Calculated properties

[GGA-PBEsol] Mg4Hg3O7 [I4/mmm]: volume = 11.9 Å^3/atom
[GGA-PBEsol] As2 Bi1 Ca4 Cu4 Sb1 [#44]: volume = 21.3 Å^3/atom
[r2SCAN+rVV10] Ge1 Sb1 Te3 [#11]: volume = 30.3 Å^3/atom
[TM] Li2SnF6 [P-31m]: volume = 10.5 Å^3/atom
[PET-MAD-S 1.6 (machine-learned potential)] SrAg6F8 [R-3], -3% uniaxial strain along [1-100]: volume = 15.5 Å^3/atom
[GGA-PBEsol] HfSnSi2CGe3 [Cm]: volume = 19.6 Å^3/atom
[GGA-PBEsol] Au1 In1 Ti1 [#216]: volume = 20.4 Å^3/atom
[MACE-MPA-0 (machine-learned potential)] Ga1 In1 N3 Sc1 [#156], uniaxial strain ∥ [0001]: -0.75%: volume = 11.3 Å^3/atom
[DFT-LDA] Al2 Mg1 O6 Sn1 [#146], (0001) in-plane biaxial strain of +0.5%: volume = 9.6 Å^3/atom
[GGA-PBEsol] N6 Zn1 [#5], uniaxial strain ∥ [100]: +2%: volume = 14.2 Å^3/atom
[mBEEF] MgNb2Ru3 [P4/mmm]: volume = 15.4 Å^3/atom
[r2SCAN+SOC] ordered Mo0.25W0.75 [#71], (010) in-plane biaxial strain of +2%: volume = 16.2 Å^3/atom
[GGA-PBEsol] Ca3Al2As4 [C2/c], -2.4% biaxial strain in the (010) plane: volume = 22.7 Å^3/atom
[rSCAN] O4 Sn1 Zr1 [#65], pressure: 8 GPa: volume = 12.1 Å^3/atom
[GGA-PBEsol] Al3 Cu4 W1 [#123]: volume = 12.9 Å^3/atom
[HSEsol] Rb1 Sc1 Te2 [#194]: volume = 32.9 Å^3/atom
[GGA-PBEsol] Cu3 Ni1 [#225]: volume = 11.1 Å^3/atom
[r²SCAN] monocalcium aluminate [#63]: volume = 9.5 Å^3/atom [lab value: CaAl2O4 (P21/c): volume = 12.76 Å³/atom (diffraction)]
[r2SCAN+D3(BJ)] Ba1 Ru1 Sb1 [#129]: volume = 27.4 Å^3/atom
[rVV10] ordered GaTe0.125Se0.875 [#156], uniaxial strain ∥ [11-20]: +0.75%: volume = 26.6 Å^3/atom
[HSE03] HfVSn [I4/mmm]: volume = 19.1 Å^3/atom
[PET-OMat-S (machine-learned potential)] Ca4BiS2I [I4/mmm]: volume = 29.2 Å^3/atom
[GGA-PBEsol] rutile tantalum dioxide: volume = 11.6 Å^3/atom [lab value: TaO2 (I41/a): volume = 11.31 Å³/atom (diffraction)]
[r²SCAN] β-magnesium silicide, pressure: 3 GPa: volume = 20.2 Å^3/atom [lab value: Mg2Si (Fm-3m) at ambient pressure: volume = 21.34 Å³/atom (diffraction)]
[HISS] CaYIr4 [F-43m], +3% biaxial strain in the (001) plane: volume = 18.0 Å^3/atom
[HSE] La3As2S [Immm]: volume = 28.1 Å^3/atom
[r²SCAN] Bi1 K1 O2 [#15], (010) in-plane biaxial strain of +1%: volume = 19.3 Å^3/atom [lab value: unstrained Bi1 K1 O2 (C2/c): volume = 18.92 Å³/atom (diffraction)]
[HSE] V4FeMo3 [Fmmm]: volume = 13.5 Å^3/atom
[PET-OMAD-S+D3(BJ) (machine-learned potential)] fluorosulfonyl azide [#9]: volume = 14.4 Å^3/atom
[GGA-PBEsol] Al1 Ga5 N6 [#156]: volume = 11.2 Å^3/atom
[HSE] Pd1 Si2 Ta2 [#71]: volume = 15.0 Å^3/atom
[GGA-PBEsol] ordered Zr2As0.25P0.75 [#107]: volume = 18.3 Å^3/atom